DFT results

With DFT (r2SCAN), we obtain for monoclinic AgRbSTe₂Zr (No. 11) a calculated least direct gap of 0.41 eV.
With DFT (r2SCAN), we obtain for alpha-O₅TiY₂ a calculated least direct gap of 4.02 eV.
With hybrid DFT (HSE06), we obtain for triclinic F₁₂H₁₂N₃NaSn₄ (No. 1) a calculated least direct gap of 4.77 eV and a calculated band gap with spin-orbit coupling of 4.74 eV.
Calculations on AgIn2AsSe2 (I-4m2) with hybrid DFT (HSE06) yield a calculated least direct gap of 0.54 eV and a calculated band gap with spin-orbit coupling of 0.45 eV.
Calculations on CeGe7O16 (C2) with hybrid DFT (HSE06) yield a calculated least direct gap of 4.43 eV, a density of 3.58 g/cm³ and an energy above competing phases of 69 meV/atom.
With hybrid DFT (HSE06), we obtain for wurtzite zinc selenide (No. 186) a calculated least direct gap of 2.51 eV. Measurements on it find a band gap of 2.8 eV (wurtzite, 300 K, direct).
With hybrid DFT (HSE06), we obtain for triclinic Al₈O₁₇Rb₈ (No. 1) a calculated least direct gap of 5.61 eV and a calculated band gap with spin-orbit coupling of 5.58 eV.
Calculations on rhombohedral Ga₂Mg₃O₁₈Te₄ (No. 155) with hybrid DFT (HSE06) yield a calculated least direct gap of 3.92 eV and a calculated band gap with spin-orbit coupling of 3.89 eV.
With hybrid DFT (HSE06), we obtain for tetragonal AlBa₃FO₄ (No. 140) a calculated least direct gap of 5.51 eV.
With hybrid DFT (HSE06), we obtain for Ca3ZnO4 (P63mc) a calculated least direct gap of 3.47 eV.
Calculations on orthorhombic CdGeS₄Sr (No. 40) with hybrid DFT (HSE06) yield a calculated least direct gap of 3.35 eV and a calculated band gap with spin-orbit coupling of 3.34 eV. In experiments on CdGeS4Sr (Ama2), the band gap is 2.6 eV (orthorhombic) and the band gap is 2.6 eV (powder).
Calculations on orthorhombic AlBaO₅SrY (No. 46) with PBE0 yield a calculated least direct gap of 6.54 eV, a calculated band gap with spin-orbit coupling of 6.39 eV, a density of 5.50 g/cm³ and an energy above competing phases of 42 meV/atom.